{"formula": "Hf2ScAs3Se6", "sg": "P-31m", "xc": "DFT-r2SCAN", "V/N [Å³ per atom]": 25.4}
{"formula": "Fe2ThSi2", "sg": "I4/mmm", "xc": "DFT-r2SCAN", "V/N [Å³ per atom]": 16.4}
{"formula": "SbO5P", "sg": "C2/c", "xc": "DFT (LDA)", "V/N [Å³ per atom]": 12.2, "experimental value": "volume 12.35 Å³/atom (diffraction)"}
{"formula": "NbSBr", "sg": "R3m", "xc": "DFT-r2SCAN", "V/N [Å³ per atom]": 22.9}